1. CdHgZn₂S₄ (#8): PBEsol hole effective mass m_h* harmonically averaged over directions 0.266 m_e, VRH shear modulus G 23.16 GPa, aggregate Young's modulus Y (VRH) 62.35 GPa, Poisson's ratio ν_H in the Hill approximation 0.346, polycrystalline longitudinal elastic wave velocity v_l 4.276 km/s
2. MoRe₃S₄Te₄ (#160): PET-MAD-S 1.6 (machine-learned potential) lowest ω_opt(Γ) (< 0 if imaginary) 95.07 cm⁻¹
3. ZrSn₃Se₈ (#166): PET-OMat-S (machine-learned potential) elastic stiffness c44 18.35 GPa
4. CoCuAl₅ (#8): r²SCAN shortest center-to-vertex distance in the Al coordination polyhedron 2.465 Å, maximum distance from Al to its first-shell neighbors 3.087 Å
5. ordered MoS₁.₅Se₀.₅ (#44), +3% isotropic strain within the (001) plane: PBE+D3(BJ) E_strain 12.11 meV per atom, mean in-plane stress σ_∥ (positive = tensile) 3.526 GPa
6. HfZrN2 (P4/mmm): PBE DOS near E_F (about ±0.2 eV) 0.311 states/eV per atom
7. ZnSe (P63mc), on the lattice of ZnS: SevenNet-l3i5 (machine-learned potential) (remark: without LO-TO splitting) highest optical phonon frequency at Γ 263 cm⁻¹ [experiment: unstrained ZnSe (zincblende, F-43m): highest zone-centre phonon 207 cm⁻¹ (Raman scattering)]
8. CuZr (#8), +0.5% isotropic strain within the (001) plane: EAM (force field) (remark: doubtful: it relaxed to a cell whose proportions differ from the given one's by over 8%) E_strain 0.665 meV per atom, mean in-plane stress σ_∥ (positive = tensile) 1.210 GPa
9. ordered Ta₀.₂₅Nb₀.₇₅N (#187): MACE-MPA-0 (machine-learned potential) V/N 10.9 Å^3/atom
10. HfO₂ (#137): GW (G0W0 from LDA) calculated E_g^dir 6.509 eV [experiment: HfO2 (phase not stated): smallest direct gap 5.9 eV]
11. ScZrCo₂In (#65), external pressure of 2.5 GPa: LDA DOS near E_F (about ±0.2 eV) 0.958 states/eV per atom
12. MnFePtPd (#99): MACE-MPA-0 (machine-learned potential) (remark: not the ground state) formation energy per atom -0.17 eV per atom
13. TaSi₂ (#139): r²SCAN V/N 14.5 Å^3/atom [experiment: TaSi2 (P6422): volume 14.47 Å³/atom (diffraction)]
14. TiTaAlC (#164), -3% isotropic strain within the (0001) plane: PET-OMat-S (machine-learned potential) V/N 13.7 Å^3/atom
15. ordered Sn₀.₅Ge₀.₂₅Si₀.₂₅ (#156): PBEsol DOS near E_F (about ±0.2 eV) 0.256 states/eV per atom
16. Ba2GaTaO6 (P4/mmm): PBEsol cell parameter a 4.008 Å, c 8.151 Å, ρ_calc 7.878 g/cm³, average nearest-neighbor distance 2.134 Å, shortest center-to-vertex distance in the Ga coordination polyhedron 2.004 Å